Calculated properties

Mg2Zn2SSe3 (space group P3m1) / PET-OMat-S+D3(BJ) (machine-learned potential) / E_form -0.97 eV per atom
Ti₂Sc₂SiGe (space group Imma) / PET-OMat-S (machine-learned potential) / cell volume per atom 18.4 Å³/atom
AlAgTi (space group Immm) / PBEsol / calculated E_gap 0.00 eV
ThCr2Si2-type Ni₂LaAs₂, biaxial ε∥ = -0.75%, (001) plane / PBEsol / wavenumber of the lowest-lying optical phonon at the Brillouin zone centre (negative if imaginary) 13.94 cm^-1
TlKO (space group R3̄m) / MACE-MPA-0+D3(BJ) (machine-learned potential) (remark: without LO-TO splitting) / highest Γ-point phonon frequency 358 cm^-1
ZnBaSi (space group P6₃/mmc) / PBEsol+U / cell volume per atom 25.9 Å³/atom [experiment: volume 26.90 Å³/atom (diffraction)]
Pt₂SiGe₃ (space group Pn3̄m) / HSE06 / E_form -0.38 eV per atom
GaAlB3N5 (space group R3m), at 10 GPa / mBJ / calculated E_gap 3.57 eV
RhNb (space group P4/mmm), biaxial ε∥ = -0.8%, (100) plane / BEEF-vdW / density of states within about 0.2 eV of the Fermi energy 0.861 states/eV per atom / mean Fermi velocity ⟨vF⟩ 5.796 10⁵ m/s / strain-induced change in total energy 2.741 meV/atom / mean biaxial stress (tension positive) -3.060 GPa
Ta₂MgO₆ (space group Imm2) / r2SCAN / unit cell dimension a 5.590 Å / b lattice parameter 7.486 Å / c-axis lattice parameter 5.188 Å / ρ_calc 7.376 g/cm3 / ⟨dNN⟩ 1.952 Å
SnCa₄As (space group P4/mmm) / r2SCAN / product of resistivity and electron mean free path along the c direction 27.47 10⁻¹⁶ Ω m²
Ca₃SeC₃ (space group P6̄m2) / HSE06 / unit cell dimension a 4.079 Å / c-axis lattice parameter 9.241 Å / ρ_calc 2.933 g/cm3 / ⟨dNN⟩ 2.124 Å / shortest Se nearest-neighbour distance 2.965 Å / longest Se–X distance (X = first-shell neighbor) 2.965 Å
Ca2MgNi2 (space group Immm) / PET-OMat-S (machine-learned potential) / isotropic shear modulus μ (Hill approximation) 25.05 GPa / E_Hill 64.37 GPa / VRH Poisson's ratio 0.285 / longitudinal sound speed in the polycrystalline material 4.860 km s⁻¹ / aggregate shear-wave velocity VS 2.665 km s⁻¹ / θD^el 321.2 K
Sb4SeS (space group P-1) / rVV10 (remark: without LO-TO splitting) / highest Γ-point phonon frequency 281 cm^-1
HfSn₂SiO₈ (space group Imm2) / r2SCAN / cell volume per atom 11.1 Å³/atom
Zn₅Hg₃S₅Se₃ (space group P3m1), biaxial ε∥ = +1.2%, (0001) plane / Stillinger-Weber (force field) / strain-induced change in total energy 2.386 meV/atom / mean biaxial stress (tension positive) 1.401 GPa